Y$_{2}$AlSi$_{2}$ [C2/m, No. 12], neutral Y on the Al site (YAl), under +1.5% of biaxial strain in the (001) plane, 35-atom cell, from the pure elements; MACE-MPA-0 (machine-learned potential); formation energy 1.06 eV
MnPS3, neutral Mn vacancy in a sheet, 30-atom cell; DFT (PBEsol) (remark: not the ground state); work function 5.45 eV
CdZn2O3 [R3]; r2SCAN meta-GGA; unit-cell parameter a 5.819 Å; lattice parameter c 16.28 Å
MoSSe, Se-site Cl (ClSe) in a sheet, 12.5% Cl; r2SCAN meta-GGA; VBM depth below vacuum 4.60 eV
ScInN$_{2}$ [P4/mmm, No. 123]; WC (remark: doubtful: it includes the strain energy of another functional's geometry); ΔE$_{mix}$ vs. Fm-3m InN and Fm-3m ScN 75.49 meV/atom
(0001)-oriented Ni$_{2}$In$_{3}$ surface [P-3m1, No. 164], 10.6 Å film; DFT (PBEsol); ⟨d$_{NN}$⟩ 2.616 Å; geometric slab thickness excluding atomic radii 8.938 Å; closest atom–atom distance 2.595 Å
CaTe, (110) slab, about 9 Å thick, with Cd for the outermost Ca; HSE06 hybrid DFT; calculated bandgap energy 0.83 eV
YB2C2 [P4/mbm], Cl substituting for B, 1 in 16; RPBE (remark: doubtful: it includes the strain energy of another functional's geometry); substitutional energy 5.60 eV
InZrCN, (110) film, about 9 Å thick (on the ordered crystal's own axes); DFT (PBE); unit-cell parameter a 4.627 Å; lattice parameter b 4.948 Å; ⟨d$_{NN}$⟩ 2.212 Å; thickness d from the bottommost to the topmost atom 7.229 Å
Y2ScInN4 [C2/m], (010) surface, 8.4 Å film; DFT (PBEsol); conduction band minimum below the vacuum level 3.09 eV
(100)-oriented WMoSi$_{4}$ surface [C2/m, No. 12], 11.8 Å film; DFT (PBEsol); work function 4.54 eV
As$_{2}$Se$_{3}$, neutral As vacancy (VAs) (6-fold site) in a sheet, 30-atom cell, Se-rich; DFT-LDA; formation energy 2.27 eV
(010)-oriented CoNiB surface [Ima2, No. 46], 7.4 Å film; PET-OMat-S (machine-learned potential); surface energy σ 2.87 J m-2
Föppl-structure LiO, neutral Li self-interstitial ($\mathrm{Li_{i}}$), 32-atom cell, O-rich; DFT-LDA (remark: doubtful: it includes the strain energy of another functional's geometry); formation energy 2.41 eV
GeSi9C2 [P3m1]; GFN1-xTB (tight binding); C33 213.2 GPa; C44 35.61 GPa
GeSi$_{5}$N$_{8}$ [Pm, No. 6], neutral Si vacancy (VSi) (site 4 of 5), 28-atom cell, from the pure elements; PET-OMat-S (machine-learned potential); formation energy 11.18 eV
WMoSe$_{4}$ [P-3m1, No. 164], Se-site Bi (BiSe) (site 2 of 4), 1 in 24; vdW-DF-cx (remark: doubtful); calculated largest E$_{g}$ near the Fermi energy 0.477 eV [experiment: Mo0.5W0.5Se2 (monolayer, P63/mmc): optical gap 1.63 eV (monolayer, 12 K, photoluminescence)]
(110)-oriented beta-cristobalite SiO$_{2}$ surface [I-42d, No. 122], 8.9 Å film; PBE0@PBE; VBM depth below vacuum 9.97 eV [experiment: SiO2 (amorphous): ionisation energy 9.4 eV]
Zr$_{3}$Ni$_{3}$Sb$_{4}$ [I-43d, No. 220], neutral Ni vacancy (VNi), 40-atom cell, from the pure elements; DFT (PBEsol); formation energy 1.29 eV
Sc$_{3}$Al$_{2}$N$_{5}$ [C2/m, No. 12], N-site Si (SiN) (next to 4 Al and 2 Sc), 1 in 15; DFT (PBEsol); total spin moment m$_{s}$ of the cell 0.926 Bohr magnetons; largest single-site spin moment (m$_{max}$) 0.193 Bohr magnetons
MgZn$_{4}$O$_{5}$ [R3m, No. 160]; revPBE; bulk modulus B 119 GPa
ZrSnS$_{2}$Se$_{2}$ [P2/m, No. 10], 2D sheet, 1 layer; PBE+D3(BJ); ⟨d$_{NN}$⟩ 2.617 Å; thickness d from the bottommost to the topmost atom 3.252 Å; unit-cell parameter a 3.708 Å; lattice parameter b 6.543 Å
ScMnAu4 [C2/m], (010) surface, 5.4 Å film; DFT (PBE); magnetic moment 0.79 μB per atom
(100)-oriented GaSb surface [I-4m2, No. 119], 10.9 Å film; DFT (PBEsol); work function 4.42 eV [experiment: GaSb (F-43m): work function 4 eV (single crystal, (100) face, p-type)]